Computed values

Crystal	Space group	System	Method	Remark	Result	measured
Ti2Ge3Si	Pmma	(001) surface	r²SCAN	-	work function φ 4.21 eV	-
monoclinic Ca3O12Sn4Sr	#6	-	r²SCAN	-	magnetic moment per atom 0.00 μB per atom	-
La18Mn8AgSb36	C2	-	r²SCAN	-	ΔHf -0.92 eV atom⁻¹	-
orthorhombic CuPtY	#63	-	r2SCAN+rVV10	-	V/N 18.4 Å³/atom	-
CaV3O8	P21/m	-	r2SCANh	-	ΔHf -2.77 eV atom⁻¹	-
triclinic B6Ba3Ge2O16	#2	-	r²SCAN	-	V/N 11.9 Å³/atom	volume = 11.74 Å³/atom (293 K, diffraction)
InNb3O9	P21	-	r²SCAN	-	shear modulus of elasticity 67 GPa; E-modulus 164 GPa	-
hexagonal zinc metatitanate	-	-	r²SCAN	-	theoretical density 5.20 g cm⁻³; formation energy ΔEcp relative to the most competing phases 9 meV per atom; E_coh per atom 5.59 eV atom⁻¹	density = 5.12 g/cm³ (298 K)
tetragonal Al8Cr4Dy	#139	-	r2SCAN+rVV10	4f moments left out	magnetic moment per atom 0.00 μB per atom	-
tetragonal Ir4Si10Tm5	#127	-	r²SCAN	-	theoretical density 9.54 g cm⁻³; formation energy ΔEcp relative to the most competing phases 6 meV per atom; density of states at the Fermi level 0.34 per eV per atom	-
trigonal Ag5Pt	#164	-	r²SCAN	-	theoretical density 12.12 g cm⁻³; formation energy ΔEcp relative to the most competing phases 8 meV per atom; E_coh per atom 3.36 eV atom⁻¹; density of states at the Fermi level 0.30 per eV per atom	-
trigonal BiCl6KMg	#163	-	r2SCAN+rVV10	-	shear modulus of elasticity 8 GPa; E-modulus 21 GPa	-
trigonal Bi2Pb5Te8	#164	-	r2SCAN+rVV10	-	theoretical density 7.96 g cm⁻³; formation energy ΔEcp relative to the most competing phases 4 meV per atom; E_coh per atom 3.12 eV atom⁻¹	-
Ca27(SeO)(O2)26	I4mm	-	HSE06	-	calculated E_gap 3.65 eV	-
tetragonal Sc5Se4	#87	-	r²SCAN	-	V/N 23.2 Å³/atom	-
Sc9Ga3O2	P-3m1	-	r²SCAN	-	shear modulus of elasticity 59 GPa; E-modulus 146 GPa	-
monoclinic Ag2S3Te	#9	-	r²SCAN	-	ΔHf -0.09 eV atom⁻¹	-
β-manganese(IV) oxide	-	-	r2SCAN+rVV10	-	largest local moment 2.38 μB; μ_0M_s 0.00 T; energy gain of the FM state over the most stable alternative spin configuration -61.4 meV per magnetic atom	ordered moment = 2.34 μB (for Mn)
tetragonal cadmium oxyorthosilicate(101) surface	#129	-	r2SCAN+rVV10	-	γ_surf 1.15 J/m^2	-
rock salt europium(II) telluride	-	-	r2SCAN+rVV10	-	calculated E_gap 0.00 eV	band gap = 2.0 eV (4f-5d, optical spectroscopy)
triclinic Co7Ge8Te8W	#1	-	r²SCAN	-	ΔHf -0.03 eV atom⁻¹	-
orthorhombic Al4GaSb5	#44	-	HSE06+D3	-	calculated minimum direct band gap 1.79 eV; calculated band gap in the presence of spin-orbit coupling 1.35 eV; theoretical density 4.65 g cm⁻³; formation energy ΔEcp relative to the most competing phases 2 meV per atom	Al0.8Ga0.2Sb (alloy, F-43m): band gap = 1.49 eV (300 K, cast ingot, p-type 8.6e17 to 2.8e18 cm-3, optical)
trigonal NTaTi(0001) surface	#156	slab: large	r²SCAN	-	adsorption energy E_ads of O at the r2SCAN level -3.492 eV	-
monoclinic AlO7Si2Tb	#14	-	r2SCAN+rVV10	-	ΔHf -3.40 eV atom⁻¹	-
zinc(II) selenide	-	-	r2SCAN+rVV10	-	theoretical density 5.34 g cm⁻³; E_coh per atom 3.02 eV atom⁻¹	density = 5.26 g/cm³ (cubic), cohesive energy = 119.2 kcal/mol (atomization energy per formula unit)
In2BiP	I-42d	(102) surface	r2SCAN+rVV10	-	γ_surf 0.58 J/m^2	-
monoclinic Cu2Se2SiTe2Zn	#5	Al_Si	a hydrogen-like model (on r2SCAN's band mass)	a hydrogen-like estimate	energy of the defect's acceptor level (E_VBM = 0) 0.05 eV; ionization energy of the deepest defect level, measured from the nearer band edge 0.05 eV	-
triclinic MgS8Sc6(1-20) surface	#2	-	r²SCAN	-	γ_surf 0.60 J/m^2	-
Ag2MgSiSe4	Pc	-	HSE06	-	calculated minimum direct band gap 2.37 eV	-
monoclinic B2O5PbZn	#5	-	DD-r2SCANH with spin-orbit coupling	-	DD-r²SCANH direct–fundamental gap difference Eg,dir − Eg 0.28 eV	-
cubic CuS8Sn4	#216	-	r2SCAN+rVV10, for its lowest face	-	E_surf 0.21 J/m^2; workfunction ϕ 5.23 eV	-
cubic AgCu2Sn	#225	-	r²SCAN	-	shear modulus of elasticity 25 GPa; E-modulus 69 GPa	-